r²SCAN+U predicts that Bi2MgMnO6 (R3) has a Bi phonon band center of 97 1/cm, a Mg phonon band center of 334 1/cm, a Mn phonon band center of 341 1/cm and an O phonon band center of 402 1/cm.

r2SCAN gives BaRhSbO6 (P312) (remark: without LO-TO splitting) a highest optical phonon frequency at Γ of 653 1/cm.

r²SCAN+rVV10 predicts that AgIn<sub>4</sub>AlSe<sub>8</sub> (P-42m) has a gravimetric heat capacity at constant volume (298 K) of 0.270 J/g·K.

r²SCAN and r²SCAN+rVV10 gives MgAl<sub>2</sub>Te<sub>4</sub> (I-4) a largest electro-optic tensor element r<sub>ij</sub> of 3.41 pm/V, a max. electro-optic FOM (n³r) of 54.6 pm/V and a largest electro-optic n³r normalised to the permittivity along the field of 6.43 pm/V.

r2SCAN gives Y<sub>3</sub>CuGeS<sub>7</sub> (P6<sub>3</sub>) a root mean square atomic displacement (Y, ∥ c, 298 K) of 0.100 Å, a r.m.s. amplitude of thermal vibration of Y transverse to the c-axis at T = 298 K of 0.087 Å, a root mean square atomic displacement (Cu, ∥ c, 298 K) of 0.143 Å, a r.m.s. amplitude of thermal vibration of Cu transverse to the c-axis at T = 298 K of 0.090 Å, a root mean square atomic displacement (Ge, ∥ c, 298 K) of 0.074 Å and a r.m.s. amplitude of thermal vibration of Ge transverse to the c-axis at T = 298 K of 0.085 Å.

r2SCAN predicts that triclinic RbNbO<sub>3</sub> (300 K) has a phonon thermal conductivity of 0.77 W/(m K), a phonon thermal conductivity of the isotopically pure crystal of 0.77 W/(m K), a lattice thermal conductivity at a grain size of 100 nm of 0.75 W/(m K), a lattice thermal diffusivity of 0.41 mm²/s, a volumetric specific heat at constant volume of 1.89 MJ/(m³ K) and an anharmonic phonon linewidth as a percentage of phonon frequency (weighted by heat capacity) of 5.8.

r2SCAN predicts that α-LiAlO<sub>2</sub> (300 K) has a phonon thermal conductivity of 24 W/(m K), a phonon thermal conductivity of the isotopically pure crystal of 25 W/(m K), a lattice thermal conductivity at a grain size of 100 nm of 18 W/(m K), a lattice thermal diffusivity of 6.8 mm²/s, a volumetric specific heat at constant volume of 3.50 MJ/(m³ K) and an anharmonic phonon linewidth as a percentage of phonon frequency (weighted by heat capacity) of 1.4. In the lab, LiAlO2 (P41212) shows a thermal conductivity of 13.5 W/(m K) (300 K, experimental value quoted from Ortiz et al.).

r²SCAN + SOC gives electrons in Sc<sub>2</sub>MoO<sub>6</sub> (P4<sub>2</sub>/mnm) a Seebeck coefficient α for a doping density of 1e+18/cm³ at 900 K of -822 μV K⁻¹, a Seebeck coefficient α for a doping density of 1e+19/cm³ at 900 K of -624 μV K⁻¹, a Seebeck coefficient α for a doping density of 1e+20/cm³ at 900 K of -426 μV K⁻¹ and a Seebeck coefficient α for a doping density of 1e+21/cm³ at 900 K of -233 μV K⁻¹.

r²SCAN + SOC predicts that 2H-GaAs (remark: The undoped crystal's own electrons and holes change the coefficient by 10 μV/K or more up to 10¹⁸ per cm³ at 900 K, and the second set's often at heavier doping and lower temperature too. Those values hang on the gap, and on giving electrons and holes the same relaxation time. r2SCAN usually makes a gap too narrow. HSE06 gives these bands a gap of 1.23 eV) has a relaxation-time-normalized electrical conductivity of the undoped crystal parallel to the a axis at 600 K of 0.00062 ×10¹⁸ per Ω m s, a relaxation-time-normalized electrical conductivity of the undoped crystal parallel to the a axis at 900 K of 0.022 ×10¹⁸ per Ω m s, a c-axis electrical conductivity per relaxation time σ/τ of the undoped material at 600 K of 0.00050 ×10¹⁸ per Ω m s and a c-axis electrical conductivity per relaxation time σ/τ of the undoped material at 900 K of 0.016 ×10¹⁸ per Ω m s.

r²SCAN+rVV10 predicts that Nb<sub>2</sub>NiSe<sub>2</sub>S<sub>4</sub> (C2/m) (600 K) has a median speed of heat-carrying phonons along the highest-κ direction of 2.8 km/s and a κ-weighted median phonon lifetime for transport along the most conductive direction of 9.3 ps.

r²SCAN+rVV10 predicts that VW3Se8 (P-6m2) (at 600 K) has a median mean free path of heat-carrying phonons of 60 nm, a median group velocity of heat-carrying phonons of 2.6 km/s and a thermal-conductivity-weighted median phonon lifetime of 20 ps.

r²SCAN+U predicts that RbMnF<sub>4</sub> (P2<sub>1</sub>/c) has a root-mean-square displacement of Rb along one axis at 298 K of 0.138 Å, a root-mean-square displacement of Mn along one axis at 298 K of 0.090 Å and a root-mean-square displacement of F along one axis at 298 K of 0.134 Å.